Computed values

| formula | symmetry | system | functional | remark | result | experiment |
|---|---|---|---|---|---|---|
| (11-20)-oriented rhombohedral ordered ZnS0.4Te0.6 surface | R3m, rhombohedral | film 8.2 angstroms in thickness | r2SCAN meta-GGA | - | specific surface energy 0.25 J m-2 | - |
| (10-10)-oriented C14 Mg2Y surface | P6_3/mmc, hexagonal | film 10.4 angstroms in thickness | PET-OMat-S (machine-learned potential) | - | specific surface energy 0.81 J m-2 | - |
| orthorhombic CrFe2 | Fmmm, orthorhombic | - | DFT (PBEsol) | not the ground state | net spin moment 1.24 μB per atom | - |
| (11-20)-oriented trigonal ordered Cd0.5Hg0.5S surface | P3m1, trigonal | film 8.4 angstroms in thickness | DFT (PBE) | - | EA 4.60 eV | - |
| orthorhombic Li2CrO4 | Cmcm, orthorhombic | vanadium substituting for Cr, 12.5% V substitution | r²SCAN+rVV10 | - | total magnetization of the cell 1 Bohr magnetons; maximum local spin moment 0.235 Bohr magnetons | - |
| (001)-oriented B1 PbTe surface | - | film 16.4 angstroms in thickness | PBE+SOC | - | IP 4.52 eV | PbTe (Fm-3m): ionisation energy 4.9 eV (photoemission threshold) |
| orthorhombic NaLi2C3 | Imm2, orthorhombic | - | DFT (PBEsol) | - | ΔEf 0.17 eV/atom | - |
| TaTe2 | P63/mmc | sheet, 4 layers | optB88-vdW | - | density of electronic states g(E) within roughly 0.2 eV on either side of the Fermi level 0.660 states/eV per atom | - |
| KYF4 | R-3m | (11-20) surface, 6.0 Å film | DFT (PBE) | - | calculated direct gap Eg,dir 6.239 eV | - |
| ZrNb3C2N2 | P3m1 | neutral C vacancy (next to 3 Nb and 3 Zr), 32-atom cell | DFT (PBEsol) | - | density of electronic states g(E) within roughly 0.4 eV on either side of the Fermi level 0.391 states/eV per atom | - |
| vacancy-ordered double perovskite Cs2SnCl6 | Fm-3m | (111) surface, 12.4 Å film | DFT-LDA | doubtful: it includes the strain energy of another functional's geometry | specific surface energy 0.12 J m-2 | - |
| magnesite (MgCO3) | R-3c, rhombohedral | Co substituting for Mg (Co_Mg), sublattice concentration 1/8 | r2SCAN meta-GGA | - | unit-cell parameter a 4.638 angstrom; lattice constant c 14.87 angstrom; mean distance between the dopant and its 6 nearest neighbours 2.105 angstrom; change in cell volume per atom 0.044 % | - |
| (11-20)-oriented rhombohedral ordered Hg0.6Zn0.4Se0.2Te0.8 surface | R3m, rhombohedral | film 6.6 angstroms in thickness | DFT (PBEsol) | - | IP 5.12 eV | - |
| monoclinic ordered Ge1.5SnSi0.5N4 | Pm, monoclinic | - | r2SCAN meta-GGA | - | ΔEf -0.17 eV/atom | - |
| trigonal MoSTe | P-3m1, trigonal | nanosheet, 3L | PBE+D3(BJ) | - | average nearest-neighbor distance ⟨dNN⟩ 2.515 angstrom; vertical height h between the lowest and highest atoms 16.36 angstrom; mean layer spacing 6.484 angstrom | - |
| (11-20)-oriented Bi-I surface | - | film 11.5 angstroms in thickness | DFT (PBEsol) | - | WF 4.10 eV | Bi (R-3m): work function 4.23 eV (photoelectric) |
| rhombohedral ordered Ba2Hg0.5Cd0.5Sn | R-3m, rhombohedral | - | r²SCAN+rVV10 | - | B0 29 GPa | - |
| hexagonal InS | P6_3/mmc, hexagonal | - | DFT-LDA | - | calculated direct gap Eg,dir 0.573 eV | InS (orthorhombic, Pnnm): smallest direct gap 2.58 eV (single crystal, 10 K, optical absorption) |
| tetragonal NaZnAs | P4/nmm, tetragonal | neutral interstitial Zn (Zn_i), 24-atom simulation cell, with respect to the elemental phases | DFT-LDA | doubtful: it includes the strain energy of another functional's geometry | energy of formation 1.95 eV | - |
| trigonal RuIrBr6 | P-31m, trigonal | neutral interstitial Ir (Ir_i), 24-atom simulation cell, with respect to the elemental phases | r²SCAN+D3(BJ) | - | energy of formation 3.30 eV | - |
| K2SbNbO6 | Fm-3m | - | SevenNet-0 (machine-learned potential) | - | average volume per atom 13.2 Å³/atom | - |
| tetragonal LaY3Al8 | P-4m2, tetragonal | neutral antisite La on the Y sublattice (La_Y) (next to 12 Al, 2 La and 2 Y), 24-atom simulation cell, with respect to the elemental phases | MS2 | doubtful: it includes the strain energy of another functional's geometry | energy of formation 0.05 eV | - |
| trigonal Ca6O4SeS | P-3m1, trigonal | neutral Ca vacancy (V_Ca) (next to 3 O and 3 S), 36-atom simulation cell, with respect to the elemental phases | DFT-LDA | doubtful: it includes the strain energy of another functional's geometry | energy of formation 5.71 eV | - |
| (111)-oriented L12-ordered Fe3Pd surface | - | film 6.4 angstroms in thickness | DFT (PBEsol) | - | density of electronic states g(E) within roughly 0.2 eV on either side of the Fermi level 1.299 states/eV per atom; spin polarization ratio near the Fermi energy -66.43 %; maximum local spin moment 2.798 Bohr magnetons | - |